Computed values

| Formula | Space group | Case | Theory | Remark | Formation energy per atom [eV atom⁻¹] | experiment |
|---|---|---|---|---|---|---|
| TaNb7N8 | Fmm2, no. 42 | - | DFT-PBE | doubtful: it includes the strain energy of another functional's geometry | -1.16 | - |
| β-Si3N4 | P63/m | started as P63 | PBE+D3 | doubtful: it includes the strain energy of another functional's geometry | -1.23 | formation enthalpy = -828 kJ/mol (powder, 298.15 K, fluorine combustion calorimetry) |
| EuIn2Si2 | P4mm, no. 99 | - | DFT-PBEsol | - | -0.01 | - |
| CoPtSi4 | P4/mmm, no. 123 | - | DFT-PBE | - | -0.46 | - |
| RuNi | P3m1, no. 156 | - | PET-OMat-S (machine-learned potential) | - | 0.15 | - |
| PtNi3SiGe3 | Pm, no. 6 | - | DFT-r2SCAN | doubtful: it includes the strain energy of another functional's geometry | -0.37 | - |
| pyrite-type FeTe2 | - | - | DFT (LDA) | - | -0.11 | FeTe2 (ε, Pnnm): formation enthalpy = -17.3 kcal/mol (298 K) |
| TaIrTe4 | - | sheet | PET-OMat-S (machine-learned potential) | - | -0.37 | - |
| Mg10CdPb | P-62m, no. 189 | - | PET-OMat-S (machine-learned potential) | - | -0.03 | - |
| SbSe | P63/mmc | - | PBE+rVV10L | - | -0.03 | - |
| GaBN2 | P-62m, no. 189 | - | DFT-r2SCAN | doubtful: it includes the strain energy of another functional's geometry | -0.54 | - |
| Fe3Co2Ni | Cmmm, no. 65 | - | MACE-MPA-0 (machine-learned potential) | - | -0.01 | - |
| MoCoNiSi6 | P3m1, no. 156 | - | DFT-PBE | doubtful: it includes the strain energy of another functional's geometry | -0.23 | - |
| In4GaAlP6 | Cm | - | DFT-PBEsol | - | -0.29 | - |
| PdPtSi2 | P21/m, no. 11 | - | DFT (LDA) | doubtful: it includes the strain energy of another functional's geometry | -0.66 | - |
| CuVSeTe | Pmm2, no. 25 | - | DFT-PBE | doubtful: it includes the strain energy of another functional's geometry | -0.15 | - |
| Li4Co4PAs3 | Amm2, no. 38 | - | DFT-PBE | doubtful: it includes the strain energy of another functional's geometry | -0.51 | - |
| In2GaP3 | P3m1 | - | DFT-PBE | doubtful: it includes the strain energy of another functional's geometry | -0.28 | - |
| CsRbFCl | P4/mmm, no. 123 | - | PET-MAD-S 1.6 (machine-learned potential) | - | -2.44 | - |
| Ge2Sc2SeTe4 | Cm | - | DFT (LDA) | - | -0.76 | - |
| MgTiO3 | I4/mcm, no. 140 | - | DFT-PBEsol | doubtful: it includes the strain energy of another functional's geometry | -2.78 | MgTiO3 (R-3): formation enthalpy = -1576.2 kJ/mol, or -3.2672 eV/atom |
| CoIr3Sn4 | R3, no. 146 | - | DFT-PBE | doubtful: it includes the strain energy of another functional's geometry | -0.01 | - |
| InBAsBi | R3m, no. 160 | - | PET-OMat-S (machine-learned potential) | doubtful: it includes the strain energy of another functional's geometry | 0.18 | - |
| AsBiO4 | Cmcm, no. 63 | - | r²SCAN+rVV10 | doubtful: it includes the strain energy of another functional's geometry | -1.41 | AsBiO4 (phase not stated): formation enthalpy = -795.21 kJ/mol, or -1.3736 eV/atom (298.15 K) |
| ScAs | F-43m, no. 216 | - | DFT-PBEsol | - | -0.82 | ScAs (Fm-3m): formation enthalpy = -268 kJ/mol, or -1.39 eV/atom (298 K, thermochemical tables) |
| Al3GaSb2As2 | Fmm2, no. 42 | - | DFT-PBEsol | - | -0.22 | - |
| LuMo3Fe5Ni4 | Cm | - | DFT-PBE | - | -0.06 | - |
| Ca3Ni3In | Pnma, no. 62 | - | DFT-PBE | - | -0.21 | - |
| Pb2BiNbO6 | P4/mmm | - | DFT-PBE | doubtful: it includes the strain energy of another functional's geometry | -1.42 | - |
| Mg2Zn | R32, no. 155 | - | revPBE | - | -0.01 | - |
| CoGe3 | P42/mnm, no. 136 | - | PET-OMat-S (machine-learned potential) | - | 0.10 | - |
| NaSnN | P63mc, no. 186 | - | DFT-PBEsol | - | -0.18 | - |